- rhombohedral Hf2CoAl3 (R-3m): DFT (r2SCAN) maximum magnetic moment on an individual atom 1.37 μ_B, saturation magnetization 0.00 T, Fermi-level spin polarization magnitude 0.00 %, FM stabilisation energy against the most favourable competing order -43 meV per magnetic atom
- rock-salt NiO: DFT (r2SCAN) maximum magnetic moment on an individual atom 1.57 μ_B, saturation magnetization 0.00 T, FM stabilisation energy against the most favourable competing order -168 meV per magnetic atom [expt.: ordered moment 2 μB (for Ni, bulk)]
- monoclinic Lu4MnS7 (Cm): DFT (r2SCAN) maximum magnetic moment on an individual atom 4.34 μ_B, saturation magnetization 0.00 T, FM stabilisation energy against the most favourable competing order -10 meV per magnetic atom
- LiOs2O6 (P321): DFT (r2SCAN) maximum magnetic moment on an individual atom 0.39 μ_B, saturation magnetization 0.00 T, Fermi-level spin polarization magnitude 0.00 %, FM stabilisation energy against the most favourable competing order -5 meV per magnetic atom
- tetragonal Mg36MoIr17 (P4/mmm): DFT (r2SCAN) maximum magnetic moment on an individual atom 2.04 μ_B, saturation magnetization 0.00 T, Fermi-level spin polarization magnitude 0.00 %, FM stabilisation energy against the most favourable competing order -10 meV per magnetic atom
- orthorhombic LaYbSe3 (Cmcm): r²SCAN+rVV10 maximum magnetic moment on an individual atom 0.65 μ_B, saturation magnetization 0.00 T, Fermi-level spin polarization magnitude 0.00 %, FM stabilisation energy against the most favourable competing order -18 meV per magnetic atom
- orthorhombic LiMnPO4 (Pnma): r²SCAN+U maximum magnetic moment on an individual atom 4.24 μ_B, saturation magnetization 0.00 T, FM stabilisation energy against the most favourable competing order -13 meV per magnetic atom [expt.: ordered moment 4.29 μB (for Mn)]
- monoclinic Sr3NiV12O32 (Cm): r²SCAN+U (remark: the magnetic order is undecided) maximum magnetic moment on an individual atom 1.73 μ_B, saturation magnetization 0.04 T, FM stabilisation energy against the most favourable competing order -2 meV per magnetic atom
- Zn2FeV3O11 (P-1): r²SCAN+U maximum magnetic moment on an individual atom 3.92 μ_B, saturation magnetization 0.00 T, FM stabilisation energy against the most favourable competing order -11 meV per magnetic atom
- VGe2 (P6222): DFT (r2SCAN) maximum magnetic moment on an individual atom 0.44 μ_B, saturation magnetization 0.11 T, Fermi-level spin polarization magnitude 34 %, FM stabilisation energy against the most favourable competing order 8 meV per magnetic atom
- monoclinic Ba(VO)2(AsO4)2 (P21/c): r²SCAN+U maximum magnetic moment on an individual atom 0.72 μ_B, saturation magnetization 0.00 T, FM stabilisation energy against the most favourable competing order -1 meV per magnetic atom
- trigonal ScCrTeO6 (P321): r²SCAN+U (remark: the magnetic order is undecided) maximum magnetic moment on an individual atom 2.45 μ_B, saturation magnetization 0.12 T, FM stabilisation energy against the most favourable competing order -4 meV per magnetic atom